Computed values

PBEsol run on tetragonal Mn2NiSi (space group I-4m2, #119) (remark: doubtful) finished: atomic volume = 10.8 Å³ per atom
PBE run on La2Y3LuO9 (space group Cm), -2% biaxial strain in the (100) plane finished: first-shell La bond distance (max.) = 2.889 Å, ε⊥ (normal to the (100) plane) = 2.220 %
r2SCAN run on orthorhombic HfO4Sn (space group Pmma, #51), (100)-plane biaxial strain: -3% finished: atomic volume = 19.5 Å³ per atom
PET-OMat-S (machine-learned potential) run on trigonal BiIn2LaO6 (space group P-3m1, #164), (0001)-plane biaxial strain: -0.8% finished: atomic volume = 15.8 Å³ per atom
PET-OMAD-S (machine-learned potential) run on tetragonal strontium bromide (space group P42/mnm, #136) finished: atomic volume = 38.0 Å³ per atom; vs experiment: SrBr2 (P4/n): volume 32.08 Å³/atom (diffraction)
LDA+U run on trigonal CdMoO6Si (space group P312, #149) (remark: doubtful) finished: hole eff. mass (directional harmonic avg.) = 1.033 m₀
PBEsol run on tetragonal BaLi2O7Ta2 (space group I4/mmm, #139) finished: CBM effective mass = 0.42 m₀
HSE06@PBE run on orthorhombic ORuS (space group Pmn21, #31), (001)-plane biaxial strain: +0.8% finished: calculated electronic band gap = 2.72 eV
r2SCAN run on W2MoTi3Si3 (space group I4mm) finished: electronic DOS in a window of about ±0.2 eV centered on the Fermi energy = 0.767 states/eV per atom
PBEsol run on rhombohedral O6SnTiZn2 (space group R3, #146), uniaxial strain ε = +1% along [0001] finished: a = 5.176 Å, cell parameter along the c axis = 13.96 Å, mass density = 6.050 g/cm3, average nearest-neighbor distance = 1.955 Å, distance from zinc to the closest atom in its first coordination shell = 1.967 Å, first-shell Zn bond distance (max.) = 2.236 Å
r2SCAN+D3(BJ) run on GdAs (space group Fm-3m) finished: electronic DOS in a window of about ±0.2 eV centered on the Fermi energy = 0.062 states/eV per atom, spin polarization P close to the Fermi level = 71.87 %, max. atomic spin moment ms = 6.787 μ_B
r2SCAN run on Cd6SSe2Te3 (space group P3m1) finished: CBM effective mass = 0.09 m₀
PBEsol run on orthorhombic Co3PtSi4 (space group Amm2, #38) finished: ΔHf = -0.54 eV atom⁻¹
SCAN run on Pb3HfTi2O9 (space group Cmmm) (remark: doubtful: it includes the strain energy of another functional's geometry) finished: ΔHf = -2.66 eV atom⁻¹
HSE06@PBE run on trigonal AlN4Y3 (space group P3m1, #156) finished: calculated electronic band gap = 2.65 eV
PBEsol run on Ta3WC4 (space group C2/c), -0.8% uniaxial strain along [100] finished: electronic DOS in a window of about ±0.4 eV centered on the Fermi energy = 0.313 states/eV per atom
PBE run on orthorhombic Al2GaP3 (space group Cmc21, #36), ordering with Cmc21 symmetry, 33% of pairs unlike finished: mass density = 2.874 g/cm3, average nearest-neighbor distance = 2.380 Å, a = 3.887 Å, b lattice parameter = 20.17 Å, cell parameter along the c axis = 6.385 Å
r2SCAN+D3(BJ)-ATM+SOC run on trigonal MoNNb (space group P3m1, #156), in the TaNbN lattice finished: calculated electronic band gap = 0.00 eV
PBE run on LaAgPb5 (space group P4/mmm), +1.5% biaxial strain in the (001) plane (remark: doubtful) finished: strain energy per atom = 1.024 meV atom⁻¹
PBE+D3(BJ) run on orthorhombic magnesium sulphate (space group Cmcm, #63), +5.4% shear, axes [010] and [100] finished: CBM effective mass = 0.49 m₀
vdW-DF-cx run on monoclinic O8Ti3Zr (space group P2/m, #10) (remark: doubtful: it includes the strain energy of another functional's geometry) finished: ΔHf = -3.36 eV atom⁻¹
revPBE run on hexagonal AlAs3La2 (space group P-6m2, #187), P = 2 GPa finished: electronic DOS in a window of about ±0.2 eV centered on the Fermi energy = 0.500 states/eV per atom
LDA run on monoclinic InN4ScY2 (space group Cm, #8), uniaxial strain ε = -0.75% along [100] finished: CBM effective mass = 0.37 m₀
PBE run on hexagonal Mn2PbSb (space group P-6m2, #187), under biaxial strain of +2% in the (0001) plane, other dimensions fixed finished: average nearest-neighbor distance = 2.817 Å, distance from lead to the closest atom in its first coordination shell = 2.846 Å, first-shell Pb bond distance (max.) = 2.846 Å
PBEsol run on cubic CoTaW2 (space group F-43m, #216), (001)-plane biaxial strain: +2% (remark: not the ground state) finished: mass density = 16.57 g/cm3, average nearest-neighbor distance = 2.705 Å, distance from tungsten to the closest atom in its first coordination shell = 2.705 Å, first-shell W bond distance (max.) = 2.705 Å, ε⊥ (normal to the (001) plane) = -2.142 %
PBE run on hexagonal close-packed rhodium metal finished: electronic DOS in a window of about ±0.2 eV centered on the Fermi energy = 1.733 states/eV per atom
mBJ run on rhombohedral AlInLuO6Sc (space group R3, #146) finished: CBM effective mass = 0.54 m₀
PBE0@PBE run on SSe3Zr2, 2D slab finished: calculated electronic band gap = 1.96 eV
LDA run on SnGe2SiO8 (space group C2/m), +1.5% biaxial strain in the (001) plane finished: a = 8.829 Å, b lattice parameter = 5.911 Å, cell parameter along the c axis = 4.368 Å, mass density = 6.121 g/cm3, average nearest-neighbor distance = 1.839 Å, distance from tin to the closest atom in its first coordination shell = 2.010 Å
GFN1-xTB (tight binding) run on rutile TiO2 (space group P42/mnm), -3% biaxial strain in the (001) plane, other dimensions held finished: min. optical phonon freq. at Γ (imag. as negative) = -145.8 cm^-1
GW (G0W0@PBE) run on rhombohedral GeSi3 (space group R3m, #160) finished: calculated electronic band gap = 1.08 eV
HSE06 run on alpha-lead tetrafluorostannate (space group P4/nmm, #129) finished: calculated electronic band gap = 4.25 eV; vs experiment: PbSnF4 (fluorite, Fm-3m): band gap 3.5 eV (quenched to room temperature)